Simulation summary

| formula | space group | system | functional | remark | result | expt. |
|---|---|---|---|---|---|---|
| MnFe8Pd3 | Pmmm | - | MS1 | - | DOS near E_F (about ±0.4 eV) 0.668 states/eV per atom; spin polarization around the Fermi energy -55.14 %; largest atomic spin magnetic moment 3.766 μB | - |
| tetragonal Ca₂IrO₄ | I4/mmm | - | HSE06 | doubtful: the cell isn't fully relaxed | formation energy per atom -1.92 eV/atom | - |
| Ba2Ag2Te2Se | C2/m | - | PBEsol | - | mean atomic volume 32.4 Å^3/atom | - |
| triclinic C₈H₁₂O₄ | P1̄ | - | optB88-vdW | doubtful | electron effective mass 4.66 m_e | - |
| tetragonal LaZnAl₂Sn | I4mm | - | vdW-DF-C09 | - | formation energy per atom -0.38 eV/atom | - |
| YSc2Au3 | P4/mmm | - | PET-OMAD-S (machine-learned potential) | - | single-crystal elastic constant C44 43.52 GPa; ν_VRH 0.337; polycrystalline longitudinal sound velocity 3.753 km s⁻¹; polycrystalline transverse sound velocity 1.860 km s⁻¹; θ_D^el 229.2 K | - |
| tetragonal NiSbO₄ | I4₁md | - | MACE-MPA-0 (machine-learned potential) | - | mean atomic volume 11.1 Å^3/atom | - |
| monoclinic Cu₂Al₉ | P2₁/c | - | PBEsol | - | DOS near E_F (about ±0.4 eV) 0.345 states/eV per atom | - |
| monoclinic Cd₄SnSiO₈ | P2/m | pressurized to 3 GPa | optB88-vdW | - | electron effective mass 0.15 m_e | - |
| TaPtTe4 | P2/m | - | r2SCAN | doubtful: it includes the strain energy of another functional's geometry | formation energy per atom -0.30 eV/atom | - |
| rhombohedral CuInSi₂O₆ | R3 | - | PBEsol | doubtful: the gap is so narrow that the bands may be inverted | electron effective mass 0.36 m_e | - |
| MnCo2Sn | Fm-3m | - | BLYP | - | DOS near E_F (about ±0.2 eV) 0.305 states/eV per atom; average v_F 5.683 10⁵ m/s; spin polarization around the Fermi energy 85.81 %; largest atomic spin magnetic moment 3.107 μB | ordered moment = 4 μB (L2_1, for Mn) |
| monoclinic LaAuTe₂ | Pc | - | HSE06 | - | formation energy per atom -1.11 eV/atom | - |
| orthorhombic VTiTaGe₃ | Imm2 | pressurized to 10 GPa | PBEsol | - | DOS near E_F (about ±0.2 eV) 0.737 states/eV per atom | - |
| tetragonal LaAgIn₅ | P4/mmm | - | r2SCAN | - | DOS near E_F (about ±0.2 eV) 0.412 states/eV per atom; G_H 24.15 GPa; isotropic Young's modulus in the Voigt–Reuss–Hill (VRH) scheme 63.36 GPa; single-crystal elastic constant C11 93.50 GPa; single-crystal elastic constant C12 27.61 GPa; single-crystal elastic constant C13 43.79 GPa | - |
| tetragonal CaIn₂Sb | P4/mmm | pressurized to 1.5 GPa | mBEEF | - | mean atomic volume 25.9 Å^3/atom | - |
| ZnGa2AsPO7 | R3 | - | PBEsol | - | mean atomic volume 13.4 Å^3/atom | - |
| orthorhombic Ag₃SCl₂ | Immm | - | HSE06 | - | computed energy gap 0.00 eV | - |
| trigonal RbMoTeO₆ | P312 | - | PBEsol | - | DOS near E_F (about ±0.4 eV) 0.170 states/eV per atom | - |
| trigonal HfZrSe₂Te₂ | P3̄m1 | +0.5% equibiaxial strain in (0001) | SCAN | - | DOS near E_F (about ±0.4 eV) 0.171 states/eV per atom | - |
| HfNiSi2 | Pmn21 | - | HISS+SOC | - | mean atomic volume 13.8 Å^3/atom | - |
| monoclinic YbCo₂O₄ | P2/m | - | r2SCAN | doubtful: the cells may differ in a second way, such as a distortion that only some of them made, so their differences needn't come from the stated change | unit cell dimension a 5.952 Å; lattice constant b 3.325 Å | - |
| tetragonal Rb₂LiAuH₆ | I4/mmm | uniaxially strained by -0.5% along [100] | GLLB-SC | - | computed lowest direct bandgap 5.326 eV | - |
| tetragonal FeIr₂Zn | P4/mmm | +3% equibiaxial strain in (001) | WC | - | DOS near E_F (about ±0.4 eV) 0.826 states/eV per atom; largest atomic spin magnetic moment 2.608 μB | - |
| trigonal MgZn₂O₃ | P3̄m1 | - | PBEsol | - | computed lowest direct bandgap 1.557 eV | MgZn2O3 (alloy, P63mc): band gap = 3.99 eV (film, optical transmission) |
| hexagonal ZrAgGa | P6̄2m | - | N12 | - | DOS near E_F (about ±0.2 eV) 0.398 states/eV per atom | - |
| trigonal BaZrPd₂Sb₂ | P3̄m1 | -1.5% equibiaxial strain in (0001) | PBEsol | - | DOS near E_F (about ±0.2 eV) 0.495 states/eV per atom; strain energy 6.494 meV atom⁻¹; avg. in-plane stress (+ = tension) -2.926 GPa | - |
| tetragonal NaCdSi | P4/nmm | - | r2SCAN+rVV10 | - | computed energy gap 0.00 eV | - |
| tetragonal EuCuSCl | P4/nmm | - | PBEsol | - | mean atomic volume 19.0 Å^3/atom | - |
| TiZr3C3 | R3m | - | PBEsol | - | formation energy per atom -0.78 eV/atom | - |
| tetragonal Ag₄Mg₅Al | P4/mmm | - | vdW-DF-cx | doubtful: it includes the strain energy of another functional's geometry | formation energy per atom -0.18 eV/atom | - |
| Nb2W5 | R-3m | +2% biaxial strain in the (11-20) plane | TPSS | - | DOS near E_F (about ±0.2 eV) 0.419 states/eV per atom | - |